{"compound": "CsCl-type TmCd", "method": "vdW-DF-cx", "speed of sound for longitudinal waves [km/s]": 3.37, "vT [km/s]": 1.78, "θ_Debye [K]": 200}
{"compound": "strontiofluorite (strontium difluoride)", "method": "optB86b-vdW", "speed of sound for longitudinal waves [km/s]": 5.23, "vT [km/s]": 2.83, "θ_Debye [K]": 370, "expt.": "longitudinal speed of sound 5.208 km/s (300 K, Hill average of single-crystal elastic constants), transverse speed of sound 2.852 km/s (260 K, Hill average of single-crystal elastic constants), Debye temperature 378 K (cubic, single crystal)"}
{"compound": "AlB2-type tantalum diboride", "space_group": "#191", "method": "vdW-DF2", "speed of sound for longitudinal waves [km/s]": 6.35, "vT [km/s]": 3.58, "θ_Debye [K]": 554, "expt.": "Debye temperature 452 K (calorimetric, low temperature, acoustic modes only convention, low-temperature heat capacity)"}
{"compound": "rock-salt europium sulphide", "method": "PBE", "speed of sound for longitudinal waves [km/s]": 4.13, "vT [km/s]": 2.54, "θ_Debye [K]": 280, "expt.": "Debye temperature 276 K (NaCl type, from elastic constants)"}
{"compound": "gallium(III) antimonide (GaSb)", "method": "rVV10", "speed of sound for longitudinal waves [km/s]": 3.91, "vT [km/s]": 2.28, "θ_Debye [K]": 239, "expt.": "longitudinal speed of sound 4.3 km/s, transverse speed of sound 2.52 km/s, Debye temperature 269 K (cubic, 300 K)"}
{"compound": "RbOs2O6", "space_group": "#227", "method": "LDA", "speed of sound for longitudinal waves [km/s]": 6.00, "vT [km/s]": 3.46, "θ_Debye [K]": 474, "expt.": "Debye temperature 230 K (beta-pyrochlore, powder, 1 K, calorimetric, specific heat)"}
{"compound": "scheelite-type SrMoO4", "space_group": "I41/a", "method": "revTPSS", "speed of sound for longitudinal waves [km/s]": 4.88, "vT [km/s]": 2.65, "θ_Debye [K]": 357, "expt.": "longitudinal speed of sound 5.079 km/s (Hill average from single-crystal elastic constants, ultrasonic pulse), transverse speed of sound 2.83 km/s (298 K, Hill average from single-crystal elastic constants, ultrasonic pulse), Debye temperature 373 K (calorimetric, relaxation calorimetry)"}
{"compound": "CsH2PO4", "space_group": "P21/m", "method": "optB88-vdW", "speed of sound for longitudinal waves [km/s]": 3.52, "vT [km/s]": 1.87, "θ_Debye [K]": 246}
{"compound": "BaSn5", "space_group": "#191", "method": "r2SCAN+D4", "speed of sound for longitudinal waves [km/s]": 3.02, "vT [km/s]": 1.52, "θ_Debye [K]": 159, "expt.": "Debye temperature 182.5 K (hexagonal, AlB2-derived variant, single crystal, calorimetric, relaxation heat capacity)"}
{"compound": "LuFe2O4", "space_group": "#166", "method": "r2SCAN", "speed of sound for longitudinal waves [km/s]": 6.01, "vT [km/s]": 2.98, "θ_Debye [K]": 434}
{"compound": "CeNi2Al3", "space_group": "P6/mmm", "method": "BLYP", "speed of sound for longitudinal waves [km/s]": 5.59, "vT [km/s]": 3.22, "θ_Debye [K]": 413}
{"compound": "Ba2Cu3O4Cl2", "space_group": "#139", "method": "optB86b-vdW", "speed of sound for longitudinal waves [km/s]": 4.22, "vT [km/s]": 2.19, "θ_Debye [K]": 253}